First-principles data

We ran GW (G0W0 from PBE) on InAlAs2 (Pmn21) and found that its calculated direct gap Eg,dir is 1.296 eV.

When ordered PbGe₀.₅Si₀.₅ (No. 21) is calculated with PET-MAD-S 1.6 (machine-learned potential), the volume is 25 Å³ per atom.

When CuAu-ordered InGaP2 (P-4m2) is calculated with PBE, the theoretical density is 4.346 g/cm³, the mean nearest-neighbour (NN) spacing is 2.449 Å, the unit cell dimension a is 4.042 Å, the length of lattice vector c is 5.766 Å and the average Ga-site bond length (4 nearest neighbors) is 2.415 Å.

We ran r2SCAN on Zr3NbMo2N6 (Cm) (+1% biaxial strain in the (010) plane, other dimensions held) and found that its mean nearest-neighbour (NN) spacing is 2.212 Å, its shortest Mo nearest-neighbour distance is 2.214 Å and its distance from Mo to its farthest first-shell neighbor is 2.394 Å.

We ran rev-vdW-DF2 on scheelite hafnium germanate (+3% biaxial strain in the (001) plane, other dimensions held) (remark: doubtful) and found that its orientationally averaged effective hole mass (harmonic average) is 2.953 m0.

We ran PBEsol on BeGeSb₂ (No. 156) and found that its formation energy is 0.1 eV per atom.

When CdSnO₂ (No. 99) is calculated with HSE06, the calculated band-gap energy is 1.3 eV.

When CdHgS2 (R3m) (+0.5% uniaxial strain along [11-20]) is calculated with PBE (remark: doubtful: the gap is so narrow that the bands may be crossed or inverted), the calculated band-gap energy is 0.1 eV.

Experimentally, unstrained SrS (Fm-3m) has a volume of 27.27 Å³/atom (diffraction). We ran r2SCAN on rock-salt strontium sulfide (+3.6% biaxial strain in the (110) plane) and found that its volume is 29 Å³ per atom.

When ordered ZnS₀.₂₅Se₀.₃₇₅Te₀.₃₇₅ (No. 6) is calculated with PBE, the average Zn-site bond length (4 nearest neighbors) is 2.531 Å.

When BiSbSTe₂ (No. 160) (+1.2% biaxial strain in the (0001) plane) is calculated with PBE+D3(BJ), the orientationally averaged effective hole mass (harmonic average) is 0.150 m0, the strain energy Es is 1.962 meV per atom and the mean biaxial stress (tension positive) is 0.880 GPa.

We ran CHGNet 0.3.0 (machine-learned potential) on CoAgAl (No. 156) (+1.6% biaxial strain in the (0001) plane) and found that its strain energy Es is 5.058 meV per atom and its mean biaxial stress (tension positive) is 3.513 GPa.